Within r²SCAN, Cs3K3HgF8 (cesium potassium mercury fluoride) (space group R-3m) is found to have an atomic volume of 23.3 Å3/atom. CsCuMgF6 (space group Imma) was studied in r²SCAN, where its atomic volume equals 14.7 Å3/atom. Within r2SCAN+rVV10, C26H31NO3 (space group P1) is found to have an atomic volume of 8.4 Å3/atom. intermetallic Sc2Mg5Zr (space group Amm2) was studied in r²SCAN, where its atomic volume equals 22.6 Å3/atom. Within r²SCAN, Mg2Be3(PO4)3(OH)·6H2O (space group P6_3) is found to have an atomic volume of 8.6 Å3/atom. ordered PdGe0.5Si0.5 (space group P2_1/m) was studied in r²SCAN, where its atomic volume equals 15.5 Å3/atom. Within r2SCAN+rVV10, YbYSe3 (ytterbium yttrium selenide) (space group Cmcm) is found to have an atomic volume of 25.1 Å3/atom. BaCu2(PO4)2·H2O (space group P212121) was studied in r2SCAN+U, where its atomic volume equals 11.5 Å3/atom. Measurements on it find a volume of 11.44 Å³/atom (293 K, diffraction). intermetallic SrNi2Ga5 (space group Immm) was studied in r²SCAN, where its atomic volume equals 17.2 Å3/atom. intermetallic PaPuGa6 (space group P-6m2) was studied in r²SCAN, where its atomic volume equals 19.3 Å3/atom. YAg2Sb2 (yttrium silver antimonide) (space group Cmcm) was studied in r²SCAN, where its atomic volume equals 23.1 Å3/atom. Within r2SCAN+rVV10, C3H6F3O3SSe2 (space group P-1) is found to have an atomic volume of 12.2 Å3/atom. Experiment gives it a volume of 12.73 Å³/atom (173 K, diffraction). Within r2SCAN+rVV10, Sn3SeS2 (space group P-3m1) is found to have an atomic volume of 25.0 Å3/atom. ordered Mg0.75Hg0.25Br2 (space group R-3m) was studied in r2SCAN+rVV10, where its atomic volume equals 27.4 Å3/atom. intermetallic Ni2IrZn8 (space group Cmmm) was studied in r²SCAN, where its atomic volume equals 13.7 Å3/atom. intermetallic BaCa3Zn3 (space group R-3m) was studied in r²SCAN, where its atomic volume equals 31.1 Å3/atom. Mg2InAl (space group P4/mmm) was studied in r²SCAN, where its atomic volume equals 20.8 Å3/atom. Within r2SCAN+U, Cu3Zn3(AsO4)4 (space group P21/c) is found to have an atomic volume of 12.0 Å3/atom. Within r²SCAN, Ba2PuO3N (space group Immm) is found to have an atomic volume of 18.1 Å3/atom. Within r2SCAN+U+rVV10, Rb3Cu2VCl9 (rubidium copper vanadium chloride) (space group P-3m1) is found to have an atomic volume of 23.3 Å3/atom. Within r2SCAN+rVV10, NaPaBrCl4 (space group C2/m) is found to have an atomic volume of 33.2 Å3/atom. CaMg3GeN4 (space group I4_1/a) was studied in r²SCAN, where its atomic volume equals 12.7 Å3/atom. PuNH (space group F-43m) was studied in r²SCAN, where its atomic volume equals 12.6 Å3/atom. Within r2SCAN+U, FeTiV4O12 (iron titanium vanadium oxide) (space group C2) is found to have an atomic volume of 13.6 Å3/atom.